DFT results

* monoclinic Na5Ta12N20 (C2/m): r²SCAN net spin moment 0.0 Bohr magnetons per atom
* orthorhombic ordered Hg0.25Zn0.75Te (Pmn2_1): r2SCAN+rVV10 density 6.36 g/cc, E_compound − E_competing phases 9 meV/atom, atomization energy per atom 2.39 eV atom⁻¹
* Mg5Mo6O15 (I-4m2): HSE calculated min. direct gap 0.62 eV
* orthorhombic Hf5Ir2Cu3AlSn4 (Imm2), neutral missing copper atom (v_Cu): r²SCAN net magnetic moment of the vacancy supercell relative to the pristine supercell 0.00 Bohr magnetons
* Co8Ru8InAl15 (P4/nmm): r²SCAN V/N 13 Å^3/atom
* trigonal Sc3Fe5Co (P-3m1), (01-12) facet: r²SCAN surface energy 2.2 J m-2
* monoclinic ScSbSe3 (C2/c): DD-RSH-CAM with spin-orbit coupling calculated excess of the smallest direct bandgap over the fundamental bandgap at the DD-RSH-CAM level 0.03 eV
* rhombohedral ordered Hg0.2Cd0.8Te (R3m): HSE06+D3 calculated bandgap energy 1.1 eV; vs observed: Hg0.2Cd0.8Te (alloy, F-43m): band gap 1.05 eV (300 K, optical transmission)
* hexagonal NdNiAl (P-62m): r2SCAN, from the Fermi surface ⟨ω_p⟩ 3.07 eV
* TiTaFeCoAs2 (P21/m), (100) surface: r²SCAN electron work function 4.3 eV
* orthorhombic CsRe2O6 (Cmmm): r²SCAN net spin moment 0.0 Bohr magnetons per atom
* orthorhombic Sr2Al2O5 (Pbam): r²SCAN net spin moment 0.0 Bohr magnetons per atom
* K2CuAs (Cmcm): HSE calculated min. direct gap 1.92 eV, density 3.16 g/cc, E_compound − E_competing phases -25 meV/atom
* trigonal Li2CaHgAl6Si6O24 (P-3): r²SCAN density 3.20 g/cc, E_compound − E_competing phases 48 meV/atom, atomization energy per atom 6.05 eV atom⁻¹
* triclinic Ag16RhB15O32 (P1): r2SCANh (remark: the magnetic order is undecided) largest local moment 0.99 Bohr magnetons, net magnetization 0.03 T
* Y5Ge3C (P63/mcm): GGA-PBEsol net spin moment 0.0 Bohr magnetons per atom